First-principles data

hybrid DFT (HSE06) run on NiAs-type BaO (P63/mmc, no. 194), uniaxially strained by +2.4% along [1-100] (remark: without LO-TO splitting) finished: maximum zone-center phonon frequency (no LO-TO splitting) = 434 cm-1; vs expt.: unstrained BaO (Fm-3m): highest zone-centre phonon 146 cm⁻¹ (infrared TO mode)